compound  symmetry  system  functional  remark  result  experiment
MnFe₄Co₃  Cmm2  -  PBE  -  maximum distance from Fe to its first-shell neighbors 2.474 angstrom  -
Hf₃ReS₄Se₄  P3m1  under 4 GPa pressure  PBE+D3(BJ)  -  a 3.447 angstrom; unit-cell edge length c 23.32 angstrom; density 8.065 g cm⁻³; average distance from each atom to its closest neighbor 2.542 angstrom; average distance from the Hf site to its 6 nearest neighbors 2.581 angstrom  -
Pt₇Si₄  P-6m2  -  PW91  -  near-Fermi-level density of states (DOS, window half-width ≈ 0.4 eV) 0.405 states/eV per atom  -
zinc-blende SiGe  F-43m  -  PBEsol  -  ΔEf 0.0 eV/atom  -
α-silicon nitride  -  -2.4% uniaxial strain parallel to [0001]  PBE  -  a 7.851 angstrom; unit-cell edge length c 5.524 angstrom; density 3.160 g cm⁻³; average distance from each atom to its closest neighbor 1.730 angstrom; shortest Si–neighbor distance in the first coordination shell 1.721 angstrom; maximum distance from Si to its first-shell neighbors 1.751 angstrom  unstrained Si3N4 (α, P31c): a = 7.748, c = 5.618 Å (298 K), density 3.2 g/cm³ (300 K)
6H-barium titanate  -  ε_biax = -3% in the (0001) plane  PBE  -  out-of-plane strain normal to (0001) 1.667 %  -
zinc blende silicon carbide  -  -  HSEsol  -  calculated minimum direct energy gap 5.696 eV  smallest direct gap 5.8 eV (3C, X5v-X1c critical point transition, assigned with band calculation, reflectivity)
stannite Cu2HgSiTe4  I-42m  -  LDA  -  ΔEf 0.0 eV/atom  -
Fe₄Co  Fmmm  under +4.5% shear between [100] and [010]  PBEsol  -  magnetic moment per atom 2.2 μB/atom  -
AgBiO₂  P2₁/m  -  SevenNet-l3i5+D3(BJ) (machine-learned potential)  -  energy relative to the P4mm phase -169.5 meV/atom  -
Pd₂GeSi  Pmc2₁  -  PBE  -  near-Fermi-level density of states (DOS, window half-width ≈ 0.2 eV) 0.283 states/eV per atom  -
InCrV2O8  C2/m  -3% biaxial strain in the (001) plane  PBEsol  -  volume per atom 12 Å³/atom  -
CaMg₂Bi₂  P-3m1  ε_biax = +1% in the (0001) plane  PET-OMAD-S (machine-learned potential)  without LO-TO splitting  top zone-centre optical mode 227 cm⁻¹  -
rutile (titanium dioxide)  -  -  GFN1-xTB (tight binding)  -  volume per atom 9 Å³/atom  volume 10.41 Å³/atom (diffraction)
EuCd2Ag3  Cmmm  -  LDA (VWN)  -  magnetic moment per atom 1.2 μB/atom  -
La₂Ni₂In  P4/mbm  under +2.25% shear between [100] and [001]  PBEsol  -  average distance from each atom to its closest neighbor 2.774 angstrom; shortest Ni–neighbor distance in the first coordination shell 2.574 angstrom; maximum distance from Ni to its first-shell neighbors 2.998 angstrom  -
CdZnF₄  -  freestanding sheet, +2.4% uniaxial strain along the shortest lattice vector  PBE+SOC  -  effective mass of electrons 0.55 m_e  -
PbSn₄S₅  I4/mmm  -  vdW-DF  -  ΔEf -0.6 eV/atom  -
MoSeTe  P6₃mc  ε_biax = +1% in the (0001) plane  B3PW91  -  calculated VBM–CBM gap 1.4 eV  -
SnSi9  I-4m2  -0.5% uniaxial strain along [001]  PET-MAD-S 1.6 (machine-learned potential)  -  softest optical mode frequency at q = 0 (negative if unstable) 78.06 cm⁻¹  -
CoV₂  Fm-3m  -  PBEsol  -  volume per atom 14 Å³/atom  -
CeYCo4Si4  C2/m  +2% biaxial strain in the (001) plane, other dimensions held  LDA  -  strain energy per atom 12.71 meV/atom; mean biaxial stress (tension positive) 7.064 GPa  -
LiYS₂  R-3m  -  PBEsol  -  bulk modulus B 53 GPa  -
WMoTe₄  Pm  ε_biax = -3% in the (001) plane  r2SCAN+rVV10  -  calculated VBM–CBM gap 0.0 eV  -
zinc metastannate (ZnSnO₃)  R3c  ε_biax = -2.4% in the (0001) plane  rev-vdW-DF2  -  effective mass of electrons 0.17 m_e  -
MgYGaSnN₄  Pm  -  r2SCAN  -  ΔEf -0.7 eV/atom  -
SiGe11  P3m1  +1.5% uniaxial strain along [11-20]  PET-OMat-S (machine-learned potential)  -  strain energy per atom 1.617 meV/atom; uniaxial stress σ (positive in tension) 1.488 GPa  -
alpha-titanium  P6₃/mmc  -  PBE  -  stiffness matrix element C13 76.91 GPa; stiffness matrix element C33 189.6 GPa; stiffness matrix element C44 42.63 GPa; Poisson's ratio νH in the Hill approximation 0.324; isotropic aggregate VP 6.145 km s⁻¹; shear sound speed (polycrystalline) 3.133 km s⁻¹  C13 69 GPa (hcp), C33 181 GPa (hcp alpha, single crystal, ultrasonic), C44 46.7 GPa (single crystal, 300 K), Poisson's ratio 0.34 (>99% purity), longitudinal speed of sound 6021 m/s, or 6.021 km/s (hcp, polycrystal), transverse speed of sound 3125 m/s (298 K)
Ga₂Al₄N₃Sb₃  P3m1  under 0.5 GPa pressure  r2SCAN  -  near-Fermi-level density of states (DOS, window half-width ≈ 0.4 eV) 0.265 states/eV per atom  -
Pt₃PdGeSi₃  Pm  -  PW91  doubtful: it includes the strain energy of another functional's geometry  ΔEf -0.6 eV/atom  -
NbMoN₂  P3m1  same cell size and shape as HfMoN₂  AM05  -  near-Fermi-level density of states (DOS, window half-width ≈ 0.4 eV) 0.414 states/eV per atom  -
LaLuS₃  C2/m  -  MACE-MPA-0 (machine-learned potential)  -  Voigt–Reuss–Hill shear modulus 15.19 GPa; Hill-averaged Young's modulus 42.14 GPa; Poisson's ratio νH in the Hill approximation 0.387; isotropic aggregate VP 3.872 km s⁻¹; shear sound speed (polycrystalline) 1.662 km s⁻¹; Debye temperature from elastic constants 191.8 K  -